First-principles data

Within optB88-vdW, Al3NiSc3Si2 (P-62m, no. 189) is found to have a theoretical electronic band gap of 0.00 eV.

Al2Ga2InP5 (Imm2, no. 44) was studied in DFT (r2SCAN), where its orientationally averaged effective hole mass (harmonic average) equals 0.320 m_0, its VRH shear modulus G equals 50.03 GPa, its isotropic Young's modulus in the Voigt–Reuss–Hill (VRH) scheme equals 125.5 GPa, its νH equals 0.254 and its Vickers hardness (empirical model) equals 7.555 GPa.

Within r²SCAN+rVV10, Sn4GeSeTe4 (R3m, no. 160) is found to have an E_form of -0.25 eV per atom.

TiHfGe2O8 (I-4, no. 82) was studied in DFT (PBEsol) (remark: without LO-TO splitting), where its maximum zone-center phonon frequency (no LO-TO splitting) equals 778 1/cm.

Within DFT (r2SCAN), CaLaZnTaO6 (Cm) (remark: without LO-TO splitting) is found to have a maximum zone-center phonon frequency (no LO-TO splitting) of 789 1/cm.

MgS (R3m, no. 160) was studied in DFT (r2SCAN) (remark: without LO-TO splitting), where its maximum zone-center phonon frequency (no LO-TO splitting) equals 378 1/cm. As measured, MgS (Fm-3m) has a highest zone-centre phonon of 240 cm⁻¹ (infrared spectroscopy).

Within DFT (PBEsol), InBi3Ta4O16 (P1) is found to have a ⟨ε∞⟩ of 6.127 and a zero-frequency electronic refractive index (directional average) of 2.475.

Within OFR2, PtMgH4 (Immm, no. 71) is found to have a mean atomic volume of 9.8 Å^3/atom.

RbK2InCl4 (P2/m) (-0.75% biaxial strain in the (001) plane) was studied in DFT (r2SCAN), where its lowest Γ-point phonon frequency excluding acoustic modes (imaginary reported as negative) equals 25.88 1/cm, its ⟨ε∞⟩ equals 2.741 and its zero-frequency electronic refractive index (directional average) equals 1.656.

Within optPBE-vdW, AuIn2Cu2Sb (R-3m) is found to have a mean atomic volume of 21.3 Å^3/atom.

Within PBEsol+DMFT, TiPt2S3Se3 (P3m1) (-1.5% biaxial strain in the (0001) plane) is found to have a largest lasting magnetic moment of any d shell in the paramagnetic regime of 0.000 μB and an instantaneous d-shell moment (maximum over sites) of 1.454 μB.

Within DFT (LDA), Be4IrAl (F-43m) is found to have a mean atomic volume of 9.2 Å^3/atom.

AuAgIr2Lu4C2 (I4/mmm, no. 139) was studied in hybrid DFT (HSE06), where its mean atomic volume equals 18.3 Å^3/atom.

Within optB88-vdW, ScBiSb2S6 (R3m, no. 160) (remark: doubtful: it includes the strain energy of another functional's geometry) is found to have an E_form of -0.82 eV per atom.

Within SevenNet-l3i5+D3(BJ) (machine-learned potential), AlLaCO (R-3m, no. 166) is found to have a mean atomic volume of 15.0 Å^3/atom.

In4NAs3 (P3m1, no. 156) was studied in DFT (LDA), where its mean atomic volume equals 24.3 Å^3/atom.